Bi substituting for Sn (next to 4 S and 2 Te) in a sheet of Sn2S3Te (1 in 12) was studied in N12 (remark: doubtful: it includes the strain energy of another functional's geometry), where its energy of substitution equals 0.99 eV.
AgHg₂AlS₄ (silver mercury aluminum sulfide) [I4̄2m, No. 121] was studied in vdW-DF3-opt1 (remark: doubtful), where its reciprocal of the direction-averaged inverse hole effective mass equals 1.074 mₑ.
Within GGA-PBEsol, ZrNbSe₃Te [Pm, No. 6] (remark: doubtful: it includes the strain energy of another functional's geometry) is found to have a formation enthalpy of -0.95 eV/atom.
Within HSE, TiSe [P-6m2] is found to have a density of states within about 0.4 eV of the Fermi energy of 0.168 states/eV per atom.
HgB₂SnO₆ [R3̄, No. 148] was studied in SevenNet-l3i5 (machine-learned potential), where its compression modulus equals 121 GPa.
Pb_In in Cd₂In₃AlO₈ (cadmium indium aluminum oxide) [R3̄m, No. 166] (1 of 6 replaced) was studied in GGA-PBEsol, where its calculated largest energy gap near the Fermi level equals 0.694 eV and its calculated gap between the highest occupied and lowest unoccupied levels equals 0.000 eV.
S substituting for P (site 1 of 2) in In3PAs2 [Pm] (1 in 4) was studied in PET-OMat-S (machine-learned potential), where its energy of substitution equals -0.44 eV.
Within GGA-PBEsol, Hf substituting for Y in YScIr [P31m] (1 in 9) is found to have a density of states within about 0.4 eV of the Fermi energy of 0.993 states/eV per atom.
Within GGA-PBEsol, Mg2SiGePAs3 [P1] is found to have a cell volume per atom of 23.3 Å^3/atom.
The (311) surface of L12 CrPt3 [Pm-3m] (5.8 Å film) was studied in HISS, where its calculated E_gap equals 0.00 eV.
Within rVV10+U, orthorhombic copper germanate [Pmma, No. 51] (remark: not the ground state) is found to have a calculated largest energy gap near the Fermi level of 1.337 eV and a calculated gap between the highest occupied and lowest unoccupied levels of 1.337 eV. Experiment gives it a band gap of 3.5 eV (orthorhombic chain germanate, optical absorption).
Within rVV10, an ultrathin sheet of Na₂UI₆ (sodium uranium iodide) [R3̄, No. 148] (2-layer-thick film) is found to have an electron affinity χ of 5.11 eV.
intermetallic Ca₅Ag [P4/mmm, No. 123] was studied in GGA-PBEsol, where its compression modulus equals 22 GPa.
Neutral Zr_Ag in intermetallic ZrAgZn₂ [P4/mmm, No. 123] (32-atom host supercell) was studied in HSE03, where its density of states within about 0.4 eV of the Fermi energy equals 0.490 states/eV per atom.
Within r2SCAN+D3(BJ), a sheet of Ag2TcBr6 is found to have a work function Φ of 5.99 eV.
Within HSE, the (010) surface plane of Cd₃S₂Se [Fdd2, No. 43] (d_slab = 18.8 Å) is found to have a calculated minimum direct energy gap of 2.143 eV.